Computed values

HfTiRh6 [P4/mmm], -2.4% biaxial strain in the (001) plane by DFT-HSE06 -> density of electronic states g(E) within roughly 0.2 eV on either side of the Fermi level 0.580 states/eV per atom, avg. in-plane stress (+ = tension) -11.14 GPa
Ag$_{3}$Ge [Pmmn] by PET-MAD-S 1.6 (machine-learned potential) -> elastic-constant Debye temperature T$_{D}$ 180.7 K
ZrGeSi$_{2}$O$_{8}$ [Pm] by DFT-r2SCAN -> CBM effective mass 0.75 m0
tetragonal IrTi, -1.6% uniaxial strain along [001] by DFT (LDA) -> density of electronic states g(E) within roughly 0.2 eV on either side of the Fermi level 1.011 states/eV per atom, mean Fermi velocity ⟨v$_{F}$⟩ 4.140 10⁵ m/s
B$_{4}$NP$_{2}$As [Pmm2] by GFN1-xTB (tight binding) (remark: doubtful: it relaxed to a cell whose proportions differ from the given one's by over 8%; without LO-TO splitting) -> highest phonon wavenumber at q = 0 (without LO–TO splitting) 1169 cm^-1
Al$_{6}$W$_{2}$Mo [C222], at 6 GPa by TM -> density of electronic states g(E) within roughly 0.2 eV on either side of the Fermi level 0.683 states/eV per atom
bismuth oxyselenide [I4/mmm], -2.4% uniaxial strain along [100], other dimensions held by DFT-PBEsol -> CBM effective mass 0.16 m0 [measured: unstrained Bi2O2Se (body-centred tetragonal, I4/mmm): electron mass 0.14 m_e (single crystal, in the basal plane, 10 K, ARPES)]
Nb8Cd [I4/mmm] by GFN1-xTB (tight binding) -> softest optical mode frequency at q = 0 (negative if unstable) 55.16 cm^-1
TaNb11 [Immm], +1% biaxial strain in the (010) plane by DFT-r2SCAN -> cell volume per atom 18.1 A^3/atom
Mg$_{4}$Sb$_{2}$S [I4/mmm] by DFT-r2SCAN -> calculated band gap 0.50 eV
Ga$_{2}$Al$_{2}$ScN$_{5}$ [I$\bar{4}$m2], -1% biaxial strain in the (001) plane by DFT-HSE06 -> lattice parameter a 3.160 Å, cell length c 22.91 Å, density ρ 4.477 g cm⁻³, mean nearest-neighbour distance 1.931 Å, shortest Sc nearest-neighbour distance 2.064 Å, longest Sc bond length in the first coordination shell 2.064 Å
Ni$_{4}$Ti$_{3}$Ge$_{2}$Si$_{2}$ [Immm], -2% biaxial strain in the (001) plane by SevenNet-0 (machine-learned potential) -> cell volume per atom 13.0 A^3/atom
molybdenum diselenide [P$\bar{6}$m2], at 1 GPa by revTPSS -> strong-absorption onset (α = 10 μm⁻¹) 1.794 eV, reflectance at 589 nm 43.46 %, RI at 589 nm 4.729, extinction coefficient k at 589 nm 0.798, RI at 193 nm 1.352, extinction coefficient k at 193 nm 2.386 [measured: MoSe2 (2H, P63/mmc) at ambient pressure: refractive index 4.8 (at 630 nm, Kramers-Kronig reflectivity)]
Mg$_{3}$Co$_{2}$Y [P6/mmm] by MACE-MPA-0 (machine-learned potential) -> cell volume per atom 18.8 A^3/atom
SnLi$_{2}$GeSe$_{4}$ [I$\bar{4}$2m] by DFT-r2SCAN -> formation enthalpy -0.75 eV atom⁻¹
Ca$_{2}$CdPBi [Cmc2$_{1}$], -2.25% uniaxial strain along [100] by SevenNet-l3i5 (machine-learned potential) (remark: doubtful: it relaxed to a cell whose proportions differ from the given one's by over 8%) -> cell volume per atom 27.2 A^3/atom